Within SevenNet-0 (machine-learned potential), ordered CdS0.5Se0.5 [R3m] is found to have a Voigt–Reuss–Hill shear modulus of 14.13 GPa, a polycrystalline Young's modulus (Hill) of 38.54 GPa, a C11 of 69.83 GPa, a C12 of 37.12 GPa, a C13 of 34.33 GPa and a C33 of 73.77 GPa. 2H-SiC [P63mc] (started as wurtzite) was studied in DFT-LDA, where its theoretical band gap equals 2.27 eV. As measured, it has a band gap of 3.2 eV (2H). CdBeH2F2 [Cmmm] was studied in vdW-DF-C09, where its theoretical band gap equals 3.18 eV. Within GGA-PBEsol, CaAl2Si2-type BaCd2As2 [P-3m1] is found to have a bulk modulus of 52 GPa. Within r2SCAN+rVV10, a 2D form of Zr2Sn2SSe7 (uniaxial strain of +2.4% in the sheet plane, transverse to the shortest primitive vector) is found to have a mean density of states in a window of roughly ±0.2 eV centred on EF of 0.145 states/eV per atom. Within PBE+U, the strontium vanadium aluminum oxide Sr2VAl3O8 [P2_1] is found to have a largest on-site spin moment of 1.860 μ_B. the sodium silver fluoride Na3Ag2F5 [I4/mmm] was studied in GGA-PBEsol, where its cell volume per atom equals 13.3 Å³/atom. the calcium lead fluoride Ca2PbF6 [P-3m1] ((11-20)-plane biaxial strain: +1%, cell clamped out of plane) was studied in GGA-PBE, where its average nearest-neighbor distance ⟨dNN⟩ equals 2.402 angstrom, its shortest Pb–neighbor distance in the first coordination shell equals 2.534 angstrom and its longest Pb–neighbour distance in the first coordination sphere equals 2.657 angstrom. w-InN was studied in GGA-PBE, where its C44 equals 47.15 GPa, its ν_VRH equals 0.309, its theoretical Vickers hardness (Hv, empirical model) equals 8.044 GPa, its aggregate compressional wave velocity VP equals 5.383 km/s, its polycrystalline transverse sound velocity equals 2.831 km/s and its elastic-constant Debye temperature TD equals 373.3 K. Experimentally, it has a Knoop hardness of 1140 kgf/mm² (wurtzite) and a Debye temperature of 660 K (298 K). Experimentally, InN (P63mc) has a C44 of 55 GPa (film, grazing-incidence inelastic x-ray scattering). Within GGA-PBEsol, the calcium tin oxide Ca2SnO4 [Pbam] (+1.2% shear deformation between [100] and [010]) is found to have an average nearest-neighbor distance ⟨dNN⟩ of 2.157 angstrom, a shortest Ca–neighbor distance in the first coordination shell of 2.335 angstrom and a longest Ca–neighbour distance in the first coordination sphere of 2.776 angstrom. 4H-SnS2 [P6_3mc] ((0001) biaxial strain, ε = +1.6%) was studied in PBE+D3(BJ) (remark: without LO-TO splitting), where its highest optical phonon frequency at Γ equals 338 cm⁻¹. Measurements on unstrained SnS2 (P-3m1) find a highest zone-centre phonon of 339 cm⁻¹ (single crystal, room-temperature far-infrared reflectivity). Within r²SCAN, a 2D form of TiSTe (remark: doubtful) is found to have a mean density of states in a window of roughly ±0.2 eV centred on EF of 0.279 states/eV per atom.